When GaAs (F-43m, no. 216) (in the GaP lattice) is calculated with WC, the computed band gap is 0.99 eV. When unstrained GaAs (cubic, F-43m) is measured, the band gap is 1.42 eV (direct).
We ran HSEsol on Pb$_{3}$SSe$_{2}$ (C2/m, no. 12) (under biaxial strain of +3.6% in the (001) plane, other dimensions fixed) and found that its computed band gap is 0.79 eV.
When VMoZn$_{6}$ (P4/mmm, no. 123) ((100) in-plane biaxial strain of +0.8%) is calculated with PW91, the computed band gap is 0.00 eV.
When GeSi$_{5}$C$_{5}$Sn (Cm, no. 8) is calculated with PBEsol (remark: doubtful: the gap is so narrow that the bands may be crossed or inverted), the computed band gap is 0.04 eV.
We ran LDA on Ti2Ga2SnGe (P4mm) (+1% uniaxial strain along [110]) and found that its computed band gap is 0.00 eV.
When BPS4 (I222) (+3.6% biaxial strain in the (001) plane) is calculated with PBEsol+D3, the computed band gap is 1.58 eV. In the lab, unstrained BPS4 (alloy, Ibam) shows a band gap of 3.3 eV (UV-vis-NIR spectroscopy).
We ran PBE on Sc$_{2}$GaAlO$_{6}$ (R3, no. 146) (+1.5% shear deformation between [0001] and [1-100]) and found that its computed band gap is 4.41 eV.
We ran LDA on MgGe$_{2}$O$_{4}$ (Imma, no. 74) and found that its computed band gap is 1.08 eV.